DFT results

1. SrAlGeH [P3m1]: PBEsol (remark: without LO-TO splitting) highest optical phonon frequency at Γ 1208 cm-1; vs expt.: highest zone-centre phonon 1250 cm⁻¹ (powder, infrared and inelastic neutron scattering)
2. Fe5PdNi6 [Cmmm]: EAM (force field) (remark: without LO-TO splitting) highest optical phonon frequency at Γ 290 cm-1
3. TiIrCu4 [F-43m]: HSE06 (remark: without LO-TO splitting) highest optical phonon frequency at Γ 388 cm-1
4. LuGa3 [I4/mmm]: PET-OMat-S (machine-learned potential) (remark: without LO-TO splitting) highest optical phonon frequency at Γ 184 cm-1
5. Fe3Se4 [Fd-3m]: PBEsol (remark: not the ground state; without LO-TO splitting) highest optical phonon frequency at Γ 301 cm-1
6. SrLi6F8 [R-3]: PET-MAD-S 1.6 (machine-learned potential) (remark: without LO-TO splitting) highest optical phonon frequency at Γ 556 cm-1
7. nickeline (NiAs) [P63/mmc], +1.5% biaxial strain in the (10-10) plane: PBEsol (remark: without LO-TO splitting) highest optical phonon frequency at Γ 277 cm-1
8. C16H4F6P2O2 [P-1]: rVV10 (remark: without LO-TO splitting) highest optical phonon frequency at Γ 3154 cm-1